{"compound": "Cu3NbS3Se", "space_group": "R3m", "system": "point defect V_Nb⁰, 32-atom cell, from the pure elements", "method": "MACE-MPA-0 (machine-learned potential)", "defect formation energy [eV]": 5.48}
{"compound": "Mg9LaY2", "space_group": "R-3m", "system": "point defect Sr_La, 1 in 4", "method": "DFT (PBEsol)", "substitution energy [eV]": -0.02}
{"compound": "AuCu2", "space_group": "P6_3/mmc", "system": "point defect V_Cu⁰ (6-fold site), 36-atom cell, Cu-rich", "method": "PET-MAD-S 1.6 (machine-learned potential)", "defect formation energy [eV]": 0.51}
{"compound": "CoC4N2H4Cl2", "system": "atomically thin sheet", "method": "DFT (PBEsol)", "largest spin moment on one atom [μB]": 0.861}
{"compound": "Cs2HgBr", "space_group": "Cmcm", "method": "PET-MAD-S 1.6 (machine-learned potential)", "energy of formation [eV per atom]": -1.16}
{"compound": "LaScO3", "space_group": "P-6m2", "system": "point defect Mg_Sc, 1 in 12", "method": "SCAN+rVV10", "calculated widest gap near the Fermi level [eV]": 2.018, "calculated gap between filled and empty levels [eV]": 0.000, "lab value": "undoped LaScO3 (Pnma): band gap 6.0 eV (onset of optical conductivity)"}
{"compound": "Ti2Cu3Al", "space_group": "P6_3/mmc", "system": "point defect Al_Ti⁰, 36-atom cell", "method": "rVV10", "density of states within about 0.4 eV of the Fermi level [states/eV per atom]": 0.847, "spin polarisation near the Fermi level [%]": 15.24, "net spin moment of the cell [μB]": 12.74, "largest spin moment on one atom [μB]": 0.868}
{"compound": "Ag2HfCl6", "space_group": "P-31m", "system": "atomically thin sheet, 1 layer", "method": "HSE06+D3", "ionization potential [eV]": 7.93}
{"compound": "MgLaCu2", "system": "(10-10) film, about 8 Å thick, with Ag for the outermost Cu", "method": "DFT (r2SCAN)", "density of states within about 0.2 eV of the Fermi level [states/eV per atom]": 0.657}
{"compound": "SrCaZn2Cl8", "space_group": "I-4", "method": "DFT (PBEsol)", "volume [Å³ per atom]": 23.6}
{"compound": "Nb2CoAl3(10-10)", "space_group": "P6_3/mmc", "system": "8.9 Å film", "method": "DFT (r2SCAN)", "work function [eV]": 3.97}
{"compound": "Mn2Fe3Pd", "space_group": "C2/m", "system": "(010) surface, 3.5 Å film", "method": "hybrid DFT (HSE06)", "density of states within about 0.2 eV of the Fermi level [states/eV per atom]": 0.217, "spin polarisation near the Fermi level [%]": 23.13, "largest spin moment on one atom [μB]": 4.120}
{"compound": "LaRhPdSbAs", "space_group": "P4/nmm", "system": "(100) surface, 13.4 Å film", "method": "TASK", "work function [eV]": 3.76}
{"compound": "EuRh2Ge2(100)", "space_group": "I4/mmm", "system": "6.2 Å film", "method": "DFT (PBEsol)", "mean distance to the nearest neighbour [Å]": 2.553, "distance between the film's outermost nuclei [Å]": 4.290, "shortest distance between two atoms [Å]": 2.380}
{"compound": "TiPtAu", "space_group": "I4mm", "system": "neutral Ti-on-Au antisite, 27-atom cell, from the pure elements", "method": "hybrid DFT (HSE06)", "remark": "doubtful: it includes the strain energy of another functional's geometry", "defect formation energy [eV]": 1.32}
{"compound": "Ca3Pd9B2Ge", "space_group": "P-3m1", "method": "OFR2", "density of states within about 0.4 eV of the Fermi level [states/eV per atom]": 0.336}
{"compound": "Y3IrPd2Al3", "space_group": "P31m", "method": "DFT (PBEsol)", "density of states within about 0.4 eV of the Fermi level [states/eV per atom]": 0.701}
{"compound": "TlHfS2Cl", "space_group": "P2_1/m", "method": "DFT (r2SCAN)", "remark": "doubtful", "mean electron mass [electron masses]": 0.86}
{"compound": "Rb4IrO4(100)", "space_group": "I4/m", "system": "16.3 Å film", "method": "HISS", "remark": "not the ground state; doubtful: it includes the strain energy of another functional's geometry", "surface energy [J/m²]": 0.47}
{"compound": "Ca2Ag", "space_group": "P-62m", "method": "rMS-RPBEl", "calculated band gap [eV]": 0.00}
{"compound": "BaSrTe2(11-20)", "space_group": "R3m", "system": "9.4 Å film", "method": "HISS", "calculated smallest direct gap [eV]": 2.857}
{"compound": "VCoNi2Si5(010)", "space_group": "Imm2", "system": "3.8 Å film", "method": "DFT (PBEsol)", "electron affinity [eV]": 4.51}
{"compound": "beta-Y2Si2O7", "space_group": "C2/m", "system": "Re substituting for Si, 1 in 6", "method": "DFT (PBEsol)", "net spin moment of the cell [μB]": 1, "largest spin moment on one atom [μB]": 0.477}
{"compound": "Sn5SiGe4", "space_group": "Cm", "method": "DFT (r2SCAN)", "density of states within about 0.4 eV of the Fermi level [states/eV per atom]": 0.074, "energy of mixing from SnGe and SnSi in the Cm structure [meV/atom]": 3.160}